How well do first-principles methods describe KH2PO2 (C2/c)?

Volume
- calculated, GGA-PBE: 15.49 Å³/atom
- calculated, r2SCAN meta-GGA: 14.08 Å³/atom
- calculated, r²SCAN+rVV10: 13.48 Å³/atom
- expt.: 14.32 Å³/atom (296 K, diffraction)